First-principles data

formula  symmetry  functional  mean atomic volume [A^3/atom]  experimental value
BKO4Si  Pna2_1, No. 33  r2SCAN  12  -
BaCd  Pm-3m, No. 221  r2SCAN+rVV10  37  -
tetragonal bismuth oxide bromide  -  r2SCAN+D4  21  volume 20.64 Å³/atom (diffraction)
Ca4InP6Rh6  Im-3m, No. 229  PBEsol  17  -
LiLuPd2  Fm-3m  PBEsol  17  -
Cl6Cs2Ni  Fm-3m, No. 225  r2SCAN+rVV10  28  -
GaLiSr  P-6m2, No. 187  PBE  28  -
magnesium metaborate (MgB2O4)  P2_1/c, No. 14  r2SCAN  8  -
GeSi2Y2  Immm, No. 71  r2SCAN  21  -
Au3Sb4Y3  I-43d, No. 220  r2SCAN  24  volume 23.66 Å³/atom (diffraction)
ordered Rb0.5Na0.5BCl4  R-3m, No. 166  r2SCAN+rVV10  24  -
BrN4Rb  P4/mmm, No. 123  r2SCAN+rVV10  26  -